Computed values

Compound & Space group & System & Theory & Calculated direct gap E$_{g}$,dir [eV] & observed \\
\hline
TiSi$_{3}$C$_{4}$ & No. 160 & - & r2SCAN & 1.789 & - \\
MgCd$_{2}$Zn$_{2}$O$_{5}$ & No. 160 & - & HSE06 & 1.761 & - \\
GaAl$_{3}$BP$_{5}$ & No. 160 & -1% biaxial strain in the (0001) plane & HSE06 & 1.793 & - \\
SrAsH & No. 160 & on the lattice of SrPH & r2SCAN & 1.861 & - \\
B$_{3}$P$_{2}$Sb & No. 44 & - & DD-r2SCANH & 1.441 & - \\
SiP (silicon monophosphide) & No. 12 & +3% uniaxial strain along [010] & r2SCAN+D4 & 1.008 & unstrained SiP (Cmc21): band gap 1.71 eV \\
Au2InGaS4 & I-4 & - & HLE17 & 0.546 & - \\
ZrGeO4 & Cmmm & -0.75% biaxial strain in the (010) plane & HSE06 & 3.172 & - \\
Ga$_{3}$AlN$_{4}$ & No. 215 & +1.6% uniaxial strain along [001], other dimensions held & DD-RSH-CAM & 3.912 & Ga3AlN4 (alloy, P63mc): band gap 3.95 eV (film, 106 nm, 300 K, spectroscopic ellipsometry) \\
Ga3AlSb4 & Cm & - & PBE0 & 1.494 & - \\
YBi$_{3}$O$_{4}$Se$_{2}$ & No. 38 & -1% biaxial strain in the (001) plane & r2SCAN & 2.272 & - \\
SrThI$_{6}$ & No. 148 & - & WC & 3.115 & - \\